First-principles data

## ordered PbSe0.5Te0.5 (No. 129)
HSE results
computed band gap: 0.81 eV
observed: PbSe0.5Te0.5 (alloy, Fm-3m): band gap 0.3 eV (300 K, optical gap)

## strontium palladium antimonide SrPdSb (No. 187), +3% uniaxial strain along [1-100]
HSE results
computed band gap: 0.00 eV

## Pb3P4 (P-43m)
r²SCAN+D3(BJ) results
computed band gap: 0.23 eV

## intermetallic Ca4Pt (No. 10)
GGA-PBEsol results
computed band gap: 0.00 eV

## ordered Hf0.75Zr0.25N (No. 123)
HSE results
computed band gap: 0.00 eV

## Mg6NPSb2 (No. 225)
HSE results
computed band gap: 1.23 eV

## BaSiCl4F2 (No. 139)
GGA-PBEsol results
computed band gap: 3.94 eV

## bismuth scandium sulfide BiScS3 (No. 11)
r²SCAN0 results
computed band gap: 3.07 eV

## BaH2CdO2Cl2 (No. 156)
evGW0@r²SCAN results
computed band gap: 5.21 eV

## LaHBrI (No. 160), at 2 GPa
HSE06+D3 results
computed band gap: 4.30 eV

## ordered Mg0.5Hg0.5O (No. 166)
TASK results
computed band gap: 3.02 eV

## copper zinc gallium telluride CuZn2GaTe4 (No. 121)
HSE results
computed band gap: 1.69 eV